According to rev-vdW-DF2, an atomically thin sheet of ordered W0.5Mo0.5O3 (#31) (1 layer thick) has a calculated Eg (direct) of 2.142 eV.
According to PW91, the (001) surface plane of rock-salt hafnium nitride (#225) (9.1 Å thick) (remark: doubtful: it includes the strain energy of another functional's geometry) has a surface energy σ of 1.53 J/m2.
At the PBEsol level, an Ag-on-Zn substitution (Ag_Zn) (site 4 of 4) in MgZn2O3 (#156) (site fraction 1/12) shows an a-axis lattice constant of 3.266 Å, a lattice constant c of 15.63 Å, an average distance from the dopant site to its 4 nearest neighbors of 2.214 Å and a volume change per atom of 1.488 %.
At the PBEsol level, the (010) surface plane of NbVO5 (#8) (9.3 Å thick) shows a surface energy σ of 0.64 J/m2.
According to PBEsol, the (110) surface plane of chalcopyrite cadmium germanium arsenide (4.2 Å thick) has a conduction band minimum below the vacuum level of 4.39 eV.
At the LDA level, an Y-on-Sc substitution (Y_Sc) in ScGa2AlN4 (#111) (site fraction 1/4) shows a substitutional energy of 1.05 eV.
According to PBE, a slab model of the (100) surface of FeCo2Ni2 (thickness ≈ 11 Å, indices referred to the ordered cell) has a magnetic moment of 1.47 μB per atom.
At the AM05 level, a neutral O interstitial (O_i) in Mg4SnSiO8 (#216) (28-atom simulation cell, with respect to the elemental phases) (remark: doubtful: it includes the strain energy of another functional's geometry) shows a ΔEf of 1.42 eV.
At the PBE level, the (10-10) surface plane of w-boron nitride (6.6 Å thick) shows a conduction band minimum below the vacuum level of 1.26 eV. As measured, BN (cubic, F-43m) has an electron affinity of -0.3 eV.
At the PBE level, sodium iron arsenide (#129) (remark: doubtful) shows an a-axis lattice constant of 3.928 Å, a lattice constant c of 6.914 Å, a density ρ of 4.786 g/cm^3, an average nearest-neighbor distance of 2.564 Å and a minimum atomic pair distance r_min of 2.351 Å. In the lab, it shows a = 3.947 Å (tetragonal 111-type).
According to PBEsol, the (110) surface plane of silicon (H-capped slab of thickness 5.8 Å) has a conduction band minimum below the vacuum level of 3.45 eV.
According to LDA, Mo substituting for W (next to 3 Se and 3 Te) in W2Se3Te (P3m1) (1 in 8) has a calculated largest energy gap near the Fermi level of 0.786 eV and a calculated energy gap between occupied and unoccupied states of 0.786 eV.